Simulation summary

Measurements on unstrained ZnS (F-43m) find an electronic permittivity of 5.13. Measurements on unstrained ZnS (sphalerite, F-43m) find a refractive index of 2.37 (at 589 nm). With DFT (PBEsol), we obtain for zincblende ZnS (F4̄3m, cubic) (+1.5% (110) biaxial strain) a lowest optical phonon at the zone centre (negative if imaginary) of 266.7 cm⁻¹, a mean electronic relative permittivity of 6.082 and a long-wavelength refractive index (mean over directions) of 2.466.